Computed values

TiIr (P4/mmm) was studied in RPA@r2SCAN, where its energy relative to the Cmmm structure equals 11.15 meV/atom.
Within DFT (PBEsol), Nb2Ru (P-3m1, No. 164) (under 6 GPa pressure) is found to have a density of states within about 0.2 eV of the Fermi level of 0.483 states/eV per atom.
Al3BP4 (Pmm2, No. 25) was studied in DFT (PBEsol) (remark: without LO-TO splitting), where its highest zone-center phonon equals 645 cm-1.
Experiment gives NbRh (P4/mmm) at ambient pressure a volume of 15.38 Å³/atom (diffraction). Within HSE06 hybrid DFT, NbRh (P2/m, No. 10) (under 6 GPa pressure) is found to have a volume of 15.1 Å³/atom.
In5Ga2P3As4 (R3m) was studied in vdW-DF3-opt2 (remark: doubtful: it includes the strain energy of another functional's geometry), where its formation energy equals -0.20 eV/atom.
Within PET-MAD-S 1.6+D3(BJ) (machine-learned potential), Cs2SrPb2Se2S2 (C2/m, No. 12) is found to have a formation energy of -1.35 eV/atom.
Within HSE06 hybrid DFT, Rb2NaAsCl6 (Fm-3m, No. 225) is found to have a calculated band gap of 3.97 eV.
Within HSEsol, LiAuGe2 (P-6m2, No. 187) (remark: doubtful: so small a gap may close between the k-points) is found to have a calculated band gap of 0.08 eV.